{"formula": "GaAsO4", "sg": "I41/amd", "xc": "PBEsol", "remark": "without LO-TO splitting", "ω_max(Γ) [1/cm]": 884}
{"formula": "tetragonal zircon bismuth vanadate", "sg": "I41/amd", "case": "+2.25% equibiaxial strain in (001)", "xc": "PBEsol", "remark": "without LO-TO splitting", "ω_max(Γ) [1/cm]": 844, "expt.": "unstrained BiVO4 (I41/amd): highest zone-centre phonon = 858 cm⁻¹ (Raman)"}
{"formula": "lithium peroxide", "sg": "P-6m2", "case": "under 8 GPa", "xc": "PBEsol", "remark": "without LO-TO splitting", "ω_max(Γ) [1/cm]": 858, "expt.": "LiO (P63/mmc) at ambient pressure: highest zone-centre phonon = 790 cm⁻¹ (powder, Raman)"}
{"formula": "Ag2HgSnS2Se2", "sg": "Fmm2", "case": "+2.4% biaxial strain in the (001) plane", "xc": "PET-OMAD-S (machine-learned potential)", "remark": "without LO-TO splitting", "ω_max(Γ) [1/cm]": 297}
{"formula": "Mg2Hg2SSe3", "sg": "P3m1", "xc": "vdW-DF-cx", "remark": "without LO-TO splitting", "ω_max(Γ) [1/cm]": 347}
{"formula": "ThCr2Si2-type SrCo2Si2", "case": "-0.5% equibiaxial strain in (001)", "xc": "PBEsol", "remark": "without LO-TO splitting", "ω_max(Γ) [1/cm]": 403}
{"formula": "TlCdRhBr6", "sg": "P312", "xc": "HSE06", "remark": "without LO-TO splitting", "ω_max(Γ) [1/cm]": 248}
{"formula": "TiV2Ga3", "sg": "Cmmm", "xc": "HSE06", "remark": "without LO-TO splitting", "ω_max(Γ) [1/cm]": 322}
{"formula": "antiperovskite Sr3SnO", "case": "(001) biaxial strain, ε_∥ = +2.4%, ε_⊥ = 0", "xc": "r2SCAN", "remark": "without LO-TO splitting", "ω_max(Γ) [1/cm]": 250}
{"formula": "β-gallium oxide", "sg": "C2/m", "case": "-0.8% strain applied along the [100] axis", "xc": "r2SCAN", "remark": "without LO-TO splitting", "ω_max(Γ) [1/cm]": 762, "expt.": "Ga2O3 (C2/m): highest zone-centre phonon = 767 cm⁻¹ (at room temperature, by Raman scattering, on a single crystal)"}
{"formula": "B2 ruthenium aluminide", "sg": "Pm-3m", "case": "strained +4.5% in shear between [001] and [110]", "xc": "r2SCAN", "remark": "without LO-TO splitting", "ω_max(Γ) [1/cm]": 355}
{"formula": "alpha-quartz silica", "sg": "P3221", "case": "+2% equibiaxial strain in (0001)", "xc": "PBEsol", "remark": "without LO-TO splitting", "ω_max(Γ) [1/cm]": 1140, "expt.": "unstrained SiO2 (P3221): highest zone-centre phonon = 1157 cm⁻¹ (1.5 K, infrared reflectivity fit)"}
{"formula": "ZrMn2O6", "sg": "P-31m", "case": "on the lattice of TiMn2O6", "xc": "PBEsol", "remark": "without LO-TO splitting", "ω_max(Γ) [1/cm]": 848}
{"formula": "K2AgCuTe2", "sg": "P-6m2", "xc": "PET-MAD-S 1.6+D3(BJ) (machine-learned potential)", "remark": "without LO-TO splitting", "ω_max(Γ) [1/cm]": 176}
{"formula": "Kr", "sg": "Pm-3n", "xc": "r2SCAN+D3(BJ)", "remark": "without LO-TO splitting", "ω_max(Γ) [1/cm]": 75}
{"formula": "Y2ZnIn", "sg": "P4/mmm", "case": "+2.4% strain applied along the [001] axis", "xc": "HISS", "remark": "without LO-TO splitting", "ω_max(Γ) [1/cm]": 152}
{"formula": "GaAlN2", "sg": "P4/mmm", "xc": "PBEsol", "remark": "without LO-TO splitting", "ω_max(Γ) [1/cm]": 642}
{"formula": "Ti2NiAu", "sg": "P4mm", "xc": "MACE-MPA-0 (machine-learned potential)", "remark": "without LO-TO splitting", "ω_max(Γ) [1/cm]": 286}
{"formula": "β-bismuth arsenate", "xc": "r2SCAN", "remark": "without LO-TO splitting", "ω_max(Γ) [1/cm]": 809}
{"formula": "Sc2PBi", "sg": "P63/mmc", "case": "under 1.5 GPa", "xc": "HISS", "remark": "without LO-TO splitting", "ω_max(Γ) [1/cm]": 309}
{"formula": "indium nitride", "sg": "P-6m2", "xc": "r2SCAN", "remark": "without LO-TO splitting", "ω_max(Γ) [1/cm]": 302, "expt.": "InN (F-43m): highest zone-centre phonon = 457 cm⁻¹ (film, Raman scattering)"}
{"formula": "HfTiSi", "sg": "Ima2", "xc": "r2SCAN", "remark": "without LO-TO splitting", "ω_max(Γ) [1/cm]": 394}
{"formula": "TaRh", "sg": "P4/mmm", "xc": "r2SCAN", "remark": "without LO-TO splitting", "ω_max(Γ) [1/cm]": 198}
{"formula": "SrCdS2O8", "sg": "P-3m1", "xc": "PBEsol", "remark": "without LO-TO splitting", "ω_max(Γ) [1/cm]": 1171}